{"compound": "hcp Ag", "method": "r2SCAN meta-GGA", "density [g/cm³]": 10.32, "mean distance to the nearest neighbour [Å]": 2.903, "lattice constant a [Å]": 2.909, "lattice constant c [Å]": 4.736, "shortest distance from Ag to another atom [Å]": 2.903, "measured": "a = 2.93, c = 4.79 Å (diffraction); Ag (Fm-3m): density = 10470 kg/m³ (298 K)"}
{"compound": "MgAl2SnO6", "space_group": "R32", "method": "DFT (PBE)", "density [g/cm³]": 4.939, "mean distance to the nearest neighbour [Å]": 1.928, "lattice constant a [Å]": 5.143, "lattice constant c [Å]": 12.90, "mean distance from the Sn site to its 3 nearest neighbours [Å]": 1.995}
{"compound": "ScAlO3", "space_group": "R3c", "method": "DFT (PBE)", "density [g/cm³]": 3.986, "mean distance to the nearest neighbour [Å]": 1.925, "lattice constant a [Å]": 5.100, "lattice constant c [Å]": 13.31, "mean distance from the Al site to its 6 nearest neighbours [Å]": 1.940, "measured": "ScAlO3 (perovskite, Pnma): density = 4.28 g/cm³"}
{"compound": "Ta2AlC MAX phase", "method": "r2SCAN meta-GGA", "density [g/cm³]": 11.65, "mean distance to the nearest neighbour [Å]": 2.345, "lattice constant a [Å]": 3.078, "lattice constant c [Å]": 13.93, "mean distance from the Ta site to its 3 nearest neighbours [Å]": 2.179, "measured": "density = 11.82 g/cm³, a = 3.07, c = 13.8 Å (MAX phase)"}
{"compound": "BiNbC2", "space_group": "P63mc", "method": "PBE+D3(BJ)", "density [g/cm³]": 7.426, "mean distance to the nearest neighbour [Å]": 2.125, "lattice constant a [Å]": 3.446, "mean distance from the Bi site to its 3 nearest neighbours [Å]": 2.308}
{"compound": "RbO3Cl", "space_group": "R3m", "system": "+1.6% uniaxial strain along [1-100]", "method": "DFT (PBE)", "density [g/cm³]": 2.872, "mean distance to the nearest neighbour [Å]": 1.821, "shortest distance from Rb to its first shell of neighbours [Å]": 3.064, "longest distance from Rb to its first shell of neighbours [Å]": 3.201, "mean transverse strain [%]": -0.902, "measured": "unstrained RbO3Cl (R3m): density = 3.19 g/cm³ (298 K)"}
{"compound": "WZ AlAs", "method": "DFT (PBE)", "density [g/cm³]": 3.587, "mean distance to the nearest neighbour [Å]": 2.481, "lattice constant a [Å]": 4.047, "lattice constant c [Å]": 6.652, "shortest distance from Al to another atom [Å]": 2.481, "measured": "AlAs (phase not stated): density = 3760 kg/m³ (4 K)"}
{"compound": "BiAsS2", "space_group": "P3m1", "method": "PBE+D3(BJ)", "density [g/cm³]": 6.201, "mean distance to the nearest neighbour [Å]": 2.673, "lattice constant a [Å]": 3.874, "lattice constant c [Å]": 21.52, "mean distance from the S site to its first shell of neighbours [Å]": 2.786}